Computed values

compound & symmetry & case & theory & remark & average volume per atom [Å3/atom] & measured \\
\hline
B2FeNi & No. 38 & under biaxial strain of +0.5% in the (001) plane & PET-OMat-S (machine-learned potential) & - & 8.0 & - \\
CuO & No. 131 & under biaxial strain of +4.5% in the (100) plane & SevenNet-0 (machine-learned potential) & - & 11.6 & unstrained CuO (C2/c): volume = 9.85 Å³/atom (diffraction) \\
AsB3Ga3N5 & No. 156 & at 0.5 GPa & rev-vdW-DF2 & - & 10.1 & - \\
InGaAs2 & Cm & Cm order with 56% unlike pairs & PET-OMat-S+D3(BJ) (machine-learned potential) & - & 25.7 & - \\
AlAs3Ga2In3P3 & No. 157 & under biaxial strain of +1% in the (0001) plane & PET-OMAD-S (machine-learned potential) & - & 24.4 & - \\
α-NaFeO2-type LiNiO2 & - & under biaxial strain of +1.5% in the (0001) plane & PBE & - & 8.8 & - \\
CSi7 & P3m1 & - & MACE-MPA-0 (machine-learned potential) & - & 18.0 & - \\
Al2InN4Sc & No. 82 & - & PBE & - & 12.8 & - \\
CdMnO3 & No. 140 & - & PET-OMat-S (machine-learned potential) & - & 10.9 & - \\
CaI2 & No. 58 & +1.6% axial strain in the [010] direction & r2SCAN & - & 41.9 & - \\
As2BeK4 & No. 166 & - & PET-MAD-S 1.6+D3(BJ) (machine-learned potential) & - & 33.0 & volume = 34.33 Å³/atom (diffraction) \\
Ba2LaNbS6 & No. 12 & under biaxial strain of +1.6% in the (001) plane & PET-OMAD-S (machine-learned potential) & - & 26.5 & - \\
Ge2PdPt3Si2 & No. 6 & -0.8% axial strain in the [001] direction & r2SCAN & - & 15.7 & - \\
RhRu & No. 10 & - & LDA & - & 13.2 & - \\
beta-Si3N4 & P63/m & -1% uniaxial strain along [1-100] & CHGNet 0.3.0 (machine-learned potential) & - & 10.6 & unstrained Si3N4 (P63/m): volume = 10.40 Å³/atom (295 K, diffraction) \\
Si2N2O & Cmc21 & +1.5% biaxial strain in the (010) plane & PBE+D3(BJ) & - & 12.1 & unstrained Si2N2O (Cmc21): volume = 11.76 Å³/atom (diffraction) \\
cubic BaO3Zr & No. 221 & - & LDA & - & 14.4 & volume = 14.73 Å³/atom (diffraction) \\
F2HLi & No. 166 & - & PBEsol & - & 8.4 & - \\
Co9NbTa2 & No. 164 & - & r2SCAN & - & 11.7 & - \\
O2Sn & No. 82 & - & MACE-MPA-0 (machine-learned potential) & - & 24.5 & O2Sn (P42/mnm): volume = 11.91 Å³/atom (diffraction) \\
Pd2Sb2Sr & No. 139 & at 8 GPa & LDA & - & 21.0 & - \\
Ni2AlSe2 & I4/mmm & - & LDA & doubtful: it relaxed to a cell whose proportions differ from the given one's by over 8% & 16.2 & - \\
TaSn2S6 & P-3m1 & - & PBE+D3(BJ) & - & 21.1 & - \\
NbO6PbSr2 & No. 225 & - & MACE-MPA-0 (machine-learned potential) & - & 15.8 & - \\